Simulation summary

PET-MAD-S 1.6+D3(BJ) (machine-learned potential) run on NaAsF4 (space group R-3m) finished: volume = 12 Å³ per atom
PET-OMat-S (machine-learned potential) run on Li₂NiW₂O₈ (space group P1̄), +1% biaxial strain in the (010) plane finished: volume = 11 Å³ per atom [lab value: unstrained Li2NiW2O8 (P-1): volume 10.34 Å³/atom (diffraction)]
PBEsol run on Cu₄InBi (space group P6̄m2) finished: volume = 16 Å³ per atom
PET-OMat-S (machine-learned potential) run on ordered Ta₀.₅Nb₀.₅As₀.₅P₀.₅ (space group Imm2) finished: volume = 17 Å³ per atom
GFN1-xTB (tight binding) run on rock-salt GaN (space group Fm3̄m), -4.5% biaxial strain in the (001) plane finished: volume = 10 Å³ per atom [lab value: unstrained GaN (P63mc): volume 11.52 Å³/atom (diffraction)]
PET-OMat-S (machine-learned potential) run on LaCu₂ (space group P6/mmm) finished: volume = 21 Å³ per atom [lab value: volume 20.76 Å³/atom (diffraction)]
MACE-MPA-0 (machine-learned potential) run on Fe₂PtNi₂ (space group Cm), -1.5% biaxial strain in the (001) plane finished: volume = 12 Å³ per atom
rigid-ion Morse (force field) run on ordered Mg₀.₅Zn₀.₅Ge₀.₅Si₀.₅O₃ (space group R3) finished: volume = 9 Å³ per atom
LDA run on Y₃ScO₆ (space group R3), +0.5% biaxial strain in the (10-10) plane finished: volume = 13 Å³ per atom
PBE run on AgPb₄Se₄S₄ (space group R3m) finished: volume = 29 Å³ per atom
SevenNet-l3i5 (machine-learned potential) run on ordered In₀.₅Al₀.₅P (space group R3m), -1.2% uniaxial strain along [11-20] finished: volume = 23 Å³ per atom
PET-OMat-S (machine-learned potential) run on Al₄Sb₃Bi (space group Cm) finished: volume = 31 Å³ per atom
PBEsol run on Pb₂SnSeTe₂ (space group Imm2) finished: volume = 31 Å³ per atom
r2SCAN+rVV10 run on tungstenite (WS₂) (space group P6₃/mmc), +3% biaxial strain in the (0001) plane finished: volume = 19 Å³ per atom [lab value: unstrained WS2 (P63/mmc): volume 17.68 Å³/atom (diffraction)]
PBE run on ilmenite TiFeO₃, +1% biaxial strain in the (0001) plane finished: volume = 11 Å³ per atom [lab value: unstrained TiFeO3 (R-3): volume 10.53 Å³/atom (diffraction)]
SevenNet-l3i5 (machine-learned potential) run on BaMgGe (space group F4̄3m) finished: volume = 33 Å³ per atom [lab value: BaMgGe (P4/nmm): volume 28.42 Å³/atom (diffraction)]